First-principles data

Compound & Symmetry & Case & Functional & Remark & Result & experiment \\
\hline
Li$_3$Au$_4$Zn & P4/mmm & - & r²SCAN & - & mean atomic volume 15.0 Å³/atom & - \\
CoPt & R$\bar{3}$m & - & r²SCAN & without LO-TO splitting & ω$_{max}$(Γ) 277 cm^-1 & - \\
In$_3$Al$_3$PSb$_5$ & P3m1 & - & MACE-MPA-0 (machine-learned potential) & - & elastic tensor component C$_{44}$ 18.89 GPa; ν (Hill average) 0.307; estimated Vickers hardness (empirical correlation) 3.203 GPa; isotropic aggregate V$_P$ 4.019 km s⁻¹; transverse acoustic velocity v$_T$ in polycrystalline form 2.121 km s⁻¹; θ$_D$ from elastic constants 224.1 K & - \\
δ-Sb$_2$Te & - & +2% (0001) biaxial strain & rVV10 & without LO-TO splitting & ω$_{max}$(Γ) 155 cm^-1 & Sb2Te (P-3m1): highest zone-centre phonon 162 cm⁻¹ (film, Raman at room temperature) \\
Au3Cu & Pm-3m & +2.4% shear strain between [110] and [001] & GGA-PBEsol & doubtful: the k-mesh, or the interpolation on it, may be too coarse & electronic DOS in a window of about ±0.2 eV centered on the Fermi energy 0.304 states/eV per atom; average Fermi velocity 8.451 10⁵ m/s & - \\
ordered Hf$_{0.5}$Zr$_{0.5}$O$_2$ & Cmmm & - & SCAN+rVV10 & - & ΔE (vs. P$\bar{4}$m2 phase) 29.69 meV atom⁻¹ & - \\
W3N & P6322 & - & r2SCAN+SOC & - & formation enthalpy -0.01 eV/atom & - \\
Hg$_4$BeSe$_4$Te & Imm2 & - & GGA-PBEsol & - & wavenumber of the lowest-lying optical phonon at the Brillouin zone centre (negative if imaginary) 15.31 cm^-1 & - \\
Ta2RuAlN2 & P4/nmm & - & r²SCAN & - & formation enthalpy -0.71 eV/atom & - \\
TiCuAl$_2$ & Imm2 & fixed CoCuAl$_2$ cell & HSEsol & - & electronic DOS in a window of about ±0.2 eV centered on the Fermi energy 0.597 states/eV per atom; average Fermi velocity 4.892 10⁵ m/s & - \\
NiB & Cmcm & - & HSE & without LO-TO splitting & ω$_{max}$(Γ) 797 cm^-1 & - \\
ordered In$_{0.25}$Al$_{0.75}$P$_{0.25}$Sb$_{0.75}$ & R3m & - & GGA-PBEsol & - & harmonic average of the effective mass of holes over crystal directions 0.183 m_e; Voigt–Reuss–Hill shear modulus 29.06 GPa; polycrystalline Young's modulus (Hill) 74.47 GPa; elastic tensor component C$_{11}$ 101.1 GPa; elastic tensor component C$_{12}$ 37.09 GPa; elastic tensor component C$_{13}$ 32.48 GPa & - \\
NiCu$_2$ & I4/mmm & -0.8% uniaxial deformation along [110] & MEAM (force field) & - & wavenumber of the lowest-lying optical phonon at the Brillouin zone centre (negative if imaginary) 137.0 cm^-1 & - \\
TiNbSe$_4$ & P2/m & - & GFN1-xTB (tight binding) & doubtful: it relaxed to a cell whose proportions differ from the given one's by over 8% & mean atomic volume 17.6 Å³/atom & - \\
Fe$_2$Pt$_3$Co & C2/m & - & PET-OMat-S (machine-learned potential) & - & wavenumber of the lowest-lying optical phonon at the Brillouin zone centre (negative if imaginary) 84.01 cm^-1 & - \\
SnPbSi2O8 & P2/m & - & r²SCAN & - & m$_e$* 0.28 m_e & - \\